Computed values

DFT-PBEsol predicts that cubic Laves phase LaRu2 has a spin magnetic moment of La of 0.00 Bohr magnetons and a spin magnetic moment of Ru of 0.00 Bohr magnetons.

vdW-DF2 gives spinel tin nitride an elastic stiffness constant C33 of 198 GPa, an elastic stiffness constant C44 of 111 GPa and an elastic stiffness constant C66 of 111 GPa.

Measurements on K3Nb2AsSe11 (Cc) find a volume of 27.76 Å³/atom (diffraction). revTPSS predicts that K3Nb2AsSe11 in Cc, monoclinic has a cell volume per atom of 28.6 A^3/atom.

RPBE, Reuss's bound, as under hydrostatic pressure gives huntite-type YAB a bulk modulus K of 165 GPa.

r2SCAN+U predicts that Mn2SiO4 in Pnma (remark: in its own antiferromagnetic order) has a net magnetic moment μ of 0.00 Bohr magnetons per atom.

When Sm (R-3m) is measured, the volume is 33.12 Å³/atom (diffraction). optB86b-vdW gives α-samarium in R-3m, rhombohedral a cell volume per atom of 32.4 A^3/atom.

DFT-r2SCAN predicts that Nb4AlC3 in P63/mmc has a formation energy of -0.65 eV atom⁻¹.

In experiments on EuOs4Sb12 (Im-3), the saturation moment per atom is 0.3529 μB (1.8 K, magnetisation). LAK gives EuOs4Sb12 in Im-3, cubic a net magnetic moment μ of 0.30 Bohr magnetons per atom.

As measured, BaNiF4 (Cmc21) has a = 4.159, b = 14.492, c = 5.808 Å (296 K, diffraction, on the paper's own axes). B3LYP gives BaNiF4 in Cmc21 a unit-cell parameter a of 4.184 Å, a unit-cell edge length b of 14.847 Å and a lattice parameter c of 5.905 Å.

DFT-HSE06 gives Na2CdGe2Se6 in Cc, monoclinic a unit-cell parameter a of 7.785 Å, a unit-cell edge length b of 13.311 Å, a lattice parameter c of 12.276 Å and a unit cell parameter beta of 99.28 deg.

In experiments on Ag2WO4 (Pnn2), the optical gap is 3.22 eV (at an unstated temperature, on a commercial sample). HSE06, corrected for spin-orbit coupling gives silver tungstate in Pnn2, orthorhombic a computed minimum direct band gap of 3.32 eV.

Experimentally, ZrNi5 (F-43m) has a = 6.708 Å (powder, X-ray diffraction). B3LYP predicts that C15b ZrNi5 has a unit-cell parameter a of 6.758 Å.

vdW-DF2 predicts that niobium iron antimonide half-Heusler has a computed minimum direct band gap of 1.09 eV.

HSEsol predicts that brannerite-type magnesium metavanadate (remark: it relaxed far from the starting structure) has a computed minimum direct band gap of 4.47 eV.

Experiment gives TmAu3 (Pmmn) a volume of 18.83 Å³/atom (diffraction). r2SCANh gives TmAu3 in Pmmn, orthorhombic a cell volume per atom of 19.1 A^3/atom.

rev-vdW-DF2 gives zinc tungstate in P2/c, monoclinic a vL of 5.29 km s⁻¹, a transverse sound velocity vt of 2.59 km s⁻¹ and a Debye temperature of 384 K.

DFT-HSE06 gives cadmium chloride in R-3m, rhombohedral (remark: the highest of several in any direction) a wavenumber of the LO mode at the zone centre of 230 1/cm.

As measured, ZrV2 (Fd-3m) has a volume of 17.15 Å³/atom (diffraction). BEEF-vdW gives C15 ZrV2 in Fd-3m, cubic a cell volume per atom of 16.6 A^3/atom.

In experiments on Ta (Im-3m), the bulk modulus is 200 GPa (298 K, isothermal). LAK predicts that bcc tantalum has a bulk modulus K of 194 GPa.

revPBE predicts that monoclinic indium tantalate has an elastic stiffness constant C33 of 272 GPa, an elastic stiffness constant C44 of 70.7 GPa and an elastic stiffness constant C66 of 54.3 GPa.

Experimentally, InSe (R3m) has a smallest direct gap of 1.35 eV (rhombohedral). DFT-r2SCAN gives gamma-indium monoselenide a computed minimum direct band gap of 0.91 eV.

Measurements on Al2O3 (R-3c) find a band gap of 8.8 eV (α (sapphire)). r2SCAN0 gives α-alumina in R-3c, rhombohedral a computed bandgap of 9.74 eV.

rev-vdW-DF2 gives RbFeMo2O8 in P-3m1 a cell volume per atom of 17.5 A^3/atom.

DFT-r2SCAN predicts that chalcopyrite CdGeAs2 in I-42d has a cell volume per atom of 25.3 A^3/atom.

In the lab, HfO2 (P21/c) shows a formation enthalpy of -1145 kJ/mol (298 K, Barin thermochemical tables). B3LYP predicts that monoclinic HfO2 in P21/c has a formation energy of -3.81 eV atom⁻¹.

HISS predicts that BiO(IO3) in Pca21 (on the r2SCAN+rVV10 structure) has a computed minimum direct band gap of 4.40 eV.

In the lab, Ni (Fm-3m) shows a bulk modulus of 186 GPa (isothermal). r2SCAN+D3 gives Ni in Fm-3m a bulk modulus K of 229 GPa.

r2SCAN+D3, with HSE06's ε∞ predicts that erbium orthoferrite in Pnma, orthorhombic has a static dielectric constant ε0 of 27.2.

In the lab, YTiO3 (Pnma) shows a = 5.679 Å (293 K, diffraction, on the paper's own axes). rVV10 gives orthorhombic YTiO3 a unit-cell parameter a of 5.733 Å, a unit-cell edge length b of 7.704 Å and a lattice parameter c of 5.355 Å.

As measured, ZrB12 (Fm-3m) has a = 7.408 Å. revTPSS gives zirconium dodecaboride in Fm-3m, cubic a unit-cell parameter a of 7.368 Å.

Experiment gives ZnCO3 (R-3c) a = 4.66, c = 15.02 Å (smithsonite). DFT-r2SCAN predicts that smithsonite (ZnCO3) in R-3c has a lattice parameter c of 14.963 Å.

revPBE predicts that LaIr3 in R-3m, rhombohedral has a formation energy of -0.52 eV atom⁻¹.